{"compound": "Al3P2As", "space_group": "P3m1, no. 156", "system": "+1.5% strain applied along the [0001] axis", "method": "DFT-PBEsol", "calculated minimum vertical band gap [eV]": 2.354}
{"compound": "Ba2Zn3As2O2", "space_group": "I4/mmm, no. 139", "method": "DFT-HSE06", "calculated minimum vertical band gap [eV]": 1.149}
{"compound": "Ca2NH", "space_group": "P-3m1, no. 164", "system": "in the Ca2NF lattice", "method": "PBE+D3", "calculated minimum vertical band gap [eV]": 1.769}
{"compound": "BaSrAs4O12", "space_group": "P2/m", "method": "PBE0@PBE", "calculated minimum vertical band gap [eV]": 6.074}
{"compound": "ordered KCl0.5Br0.5", "space_group": "R-3m, no. 166", "system": "+0.5% isotropic strain within the (0001) plane", "method": "GW (G0W0@PBE)", "calculated minimum vertical band gap [eV]": 7.289}
{"compound": "In2ScAlN4", "space_group": "Pm, no. 6", "method": "revTPSS", "calculated minimum vertical band gap [eV]": 0.884}
{"compound": "cubic perovskite BaTiO3", "system": "-3% (111) biaxial strain, out-of-plane dimension fixed", "measured": "unstrained BaTiO3 (Pm-3m): band gap 3.41 eV (thermal gap from high-temperature equilibrium conductivity (above 600 C), conductivity minimum vs PO2)", "method": "DFT-PBEsol", "calculated minimum vertical band gap [eV]": 1.794}
{"compound": "Al2O3", "space_group": "Cmc2_1, no. 36", "measured": "Al2O3 (sapphire, R-3c): band gap 9.0 eV", "method": "DFT-HSE06", "calculated minimum vertical band gap [eV]": 5.995}
{"compound": "tetragonal KNbO3", "system": "uniaxial [100] strain of +2.4%, laterally clamped", "method": "DFT-PBEsol", "calculated minimum vertical band gap [eV]": 2.287}
{"compound": "MgTiO3", "space_group": "P4mm, no. 99", "measured": "MgTiO3 (R-3): band gap 3.7 eV (298 K)", "method": "HSE06+D3(BJ)", "calculated minimum vertical band gap [eV]": 5.028}
{"compound": "rutile SnO2", "measured": "band gap 3.7 eV (rutile, 0 K)", "method": "HSE03", "calculated minimum vertical band gap [eV]": 2.496}
{"compound": "Bi3SbSeSTe4", "system": "sheet", "method": "PBE0@PBE", "calculated minimum vertical band gap [eV]": 2.277}
{"compound": "Ti2N2O", "space_group": "Cmc2_1, no. 36", "system": "uniaxial [100] strain of +2%, laterally clamped", "method": "DFT-PBE", "calculated minimum vertical band gap [eV]": 2.039}
{"compound": "AgNaCl2", "space_group": "R-3m, no. 166", "system": "in the AgCuCl2 lattice", "method": "DFT-PBE", "calculated minimum vertical band gap [eV]": 3.142}
{"compound": "CdHgSe2", "space_group": "R3m", "method": "HSEsol", "calculated minimum vertical band gap [eV]": 0.409}
{"compound": "CdH2O2", "space_group": "P-3m1, no. 164", "system": "+3% strain applied along the [11-20] axis", "method": "rev-vdW-DF2", "calculated minimum vertical band gap [eV]": 1.937}
{"compound": "2H-WSe2", "system": "+3% strain applied along the [11-20] axis", "measured": "unstrained WSe2 (2H, P63/mmc): smallest direct gap 1.78 eV (single crystal, 117 K, A exciton series limit, n = 2 to 5, thickness above 200 nm, exciton absorption series)", "method": "DFT (LDA)", "calculated minimum vertical band gap [eV]": 1.407}
{"compound": "CsLiTa2O6", "space_group": "Fm-3m, no. 225", "method": "DFT-PBEsol", "calculated minimum vertical band gap [eV]": 2.042}
{"compound": "SiC3", "space_group": "P-4m2", "method": "GW (G0W0@PBE)", "calculated minimum vertical band gap [eV]": 2.782}
{"compound": "NaSnP", "space_group": "P6_3mc, no. 186", "method": "DFT-HSE06", "calculated minimum vertical band gap [eV]": 1.970}
{"compound": "Ba2SnTiO6", "space_group": "P4/mmm", "system": "on the lattice of Pb2SnTiO6", "method": "PBE0", "calculated minimum vertical band gap [eV]": 4.254}
{"compound": "K3Au3Sb2", "space_group": "R-3m", "system": "+1.5% uniaxial strain along [0001], other dimensions held", "method": "HSE06@PBE", "calculated minimum vertical band gap [eV]": 1.631}
{"compound": "SnSSe", "system": "2D slab", "method": "HSEsol", "calculated minimum vertical band gap [eV]": 1.792}
{"compound": "rock-salt RbI", "space_group": "Fm-3m, no. 225", "system": "P = 1.5 GPa", "measured": "RbI (rocksalt, Fm-3m) at ambient pressure: band gap 6.1 eV", "method": "DFT-PBE", "calculated minimum vertical band gap [eV]": 3.871}